Calculated properties

rhombohedral MgZn$_{3}$SeTe$_{3}$ (R3m), neutral antisite Zn on the Te sublattice (Zn$_{Te}$) (site 3 of 3), calculated in a cell of 32 atoms by r2SCAN0 (remark: doubtful) → net spin moment of the cell 0.250 μB, largest spin moment on one atom 0.036 μB
InGa$_{3}$, thin (100)-oriented layer, t$_{film}$ ≈ 8 Å, surface ∥ parent {110}_tet, Zn replacing the outermost Ga by HISS (remark: doubtful) → density of states within about 0.2 eV of the Fermi level 0.333 states/eV per atom
NbAs2 (C2/m), Ni substituting for As (8-fold site), 1 in 24 by HSE06 hybrid DFT → substitution energy 2.55 eV
monoclinic Ca$_{4}$LaB$_{3}$O$_{10}$ (Cm), substitutional S on the O site (S$_{O}$) (site 2 of 6), 1 out of 20 by r2SCAN meta-GGA → substitution energy 3.84 eV
tetragonal Ag$_{2}$CuAl (P4mm), substitutional Sn on the Al site (Sn$_{Al}$), 1 out of 8 by PET-OMAD-S (machine-learned potential) → substitution energy 0.91 eV
tetragonal Co$_{2}$AuS$_{4}$ (I4$_{1}$/amd), neutral Co vacancy (V$_{Co}$), calculated in a cell of 28 atoms by GAM → density of states within about 0.4 eV of the Fermi level 0.606 states/eV per atom
Hf2Ti4In3 (C2/m), (100) surface, 20.7 Å film by r2SCAN meta-GGA → mean distance to the nearest neighbour 2.885 Å, distance between the film's outermost nuclei 19.31 Å, shortest distance between two atoms 2.787 Å
tetragonal BaCa$_{6}$Mg$_{2}$ (P4/mmm), neutral Ca vacancy (V$_{Ca}$) (site 3 of 3), calculated in a cell of 36 atoms by r2SCAN meta-GGA → density of states within about 0.4 eV of the Fermi level 1.114 states/eV per atom
tetragonal GaAl$_{5}$As$_{6}$ (P$\bar{4}$m2), neutral antisite Ga on the Al sublattice (Ga$_{Al}$) (site 2 of 3), calculated in a cell of 48 atoms by DFT (PBEsol) → onset of strong absorption (10 per μm) 2.458 eV, reflectance at 589 nm 35.36 %, refractive index at 589 nm 3.924, extinction coefficient at 589 nm 0.187, refractive index at 193 nm 1.127, extinction coefficient at 193 nm 2.421
tetragonal Zr$_{2}$Cu (I4/mmm), (110) facet, slab thickness = 9.0 Å by EAM (force field) → surface energy 1.26 J/m²
triclinic HfNb$_{5}$C$_{4}$ (P$\bar{1}$), neutral Nb interstitial (Nb$_{i}$), calculated in a cell of 30 atoms by r2SCAN meta-GGA → density of states within about 0.4 eV of the Fermi level 0.398 states/eV per atom
rhombohedral Sc$_{4}$Au$_{2}$AgGa (R$\bar{3}$m), (11$\bar{2}$0) facet, slab thickness = 11.9 Å by r2SCAN meta-GGA → surface energy 1.22 J/m²
Ti (R-3m) by r2SCAN meta-GGA → volume 17.4 Å³ per atom [lab value: Ti (P63/mmc): volume 17.66 Å³/atom (diffraction)]
tetragonal Sc$_{4}$PdIn$_{3}$ (P4/mmm), (110) facet, slab thickness = 4.6 Å by HSEsol → work function 3.62 eV
Pd9CuIn2 (P4/mmm) by r2SCAN meta-GGA → density of states within about 0.4 eV of the Fermi level 0.772 states/eV per atom
rhombohedral TaW$_{2}$Mo$_{2}$ (R$\bar{3}$m) by DFT (PBEsol) → density of states within about 0.4 eV of the Fermi level 0.473 states/eV per atom
trigonal BaSi$_{2}$ (P$\bar{3}$m1), neutral antisite Si on the Ba sublattice (Si$_{Ba}$), Si-rich limit, 27-atom supercell by PET-OMat-S (machine-learned potential) → defect formation energy 1.90 eV
tetragonal La$_{2}$Ni$_{4}$AgP$_{3}$ (P$\bar{4}$m2) by HSE06 hybrid DFT → density of states within about 0.4 eV of the Fermi level 0.344 states/eV per atom
monoclinic Rb$_{3}$LiAg$_{2}$Bi$_{2}$ (Pm) by r2SCAN meta-GGA → volume 36.5 Å³ per atom
hexagonal Nb$_{2}$Co$_{3}$Ge (P6$_{3}$/mmc), (10$\bar{1}$0) facet, slab thickness = 12.6 Å by DFT (PBEsol) → density of states within about 0.2 eV of the Fermi level 1.196 states/eV per atom
CaNi8 (I4/mmm), neutral H interstitial, 27-atom cell by PBEsol+DMFT → largest lasting moment of a d shell in the paramagnet 0.312 μB, largest instantaneous moment of a d shell 1.018 μB
Co5Pd3 (I4/mmm), neutral Co vacancy (next to 8 Co and 4 Pd), 32-atom cell, Pd-rich by r2SCAN meta-GGA → defect formation energy 1.35 eV
monoclinic ZnTaVO$_{6}$ (Cm) by EV93 (remark: doubtful) → hole mass (harmonic mean over directions) 1.679 m_e
tetragonal BaCaZn (P4/mmm), substitutional Sr on the Ba site (Sr$_{Ba}$), 25% Sr-doped by DFT (PBEsol) → density of states within about 0.4 eV of the Fermi level 0.883 states/eV per atom
orthorhombic TaNiSi (Pnma), (100) facet, slab thickness = 6.2 Å by MVS → work function 4.96 eV
rhombohedral Ti$_{3}$WRu$_{4}$ (R$\bar{3}$m), (11$\bar{2}$0) facet, slab thickness = 6.5 Å by DFT (PBEsol) → surface energy 2.59 J/m²
monoclinic TaNbNi$_{2}$Al$_{4}$ (Cm), (010) facet, slab thickness = 7.5 Å by r2SCAN meta-GGA → surface energy 1.94 J/m²
triclinic KCl$_{3}$ (P$\bar{1}$), (001) facet, slab thickness = 22.8 Å by mTASK → calculated band gap 3.49 eV
hexagonal TaNbW$_{2}$S$_{8}$ (P$\bar{6}$m2), neutral W vacancy (V$_{W}$), 48-atom supercell, elemental reference states by PET-MAD-S 1.6 (machine-learned potential) (remark: doubtful: it includes the strain energy of another functional's geometry) → defect formation energy 5.61 eV
Ti4CoCu3 (P4mm), Mg substituting for Ti (site 1 of 3), 1 in 16 by BEEF-vdW (remark: doubtful: it includes the strain energy of another functional's geometry) → substitution energy 1.25 eV
tetragonal RbAuC$_{2}$ (P4/mmm), neutral interstitial Cu atom (Cu$_{i}$), calculated in a cell of 32 atoms by r2SCAN meta-GGA → calculated widest gap near the Fermi level 1.690 eV, calculated gap between filled and empty levels 0.000 eV
normal spinel MgAl$_{2}$O$_{4}$ by HSE06 hybrid DFT → bulk modulus 204 GPa [lab value: bulk modulus 195 GPa (spinel, isothermal)]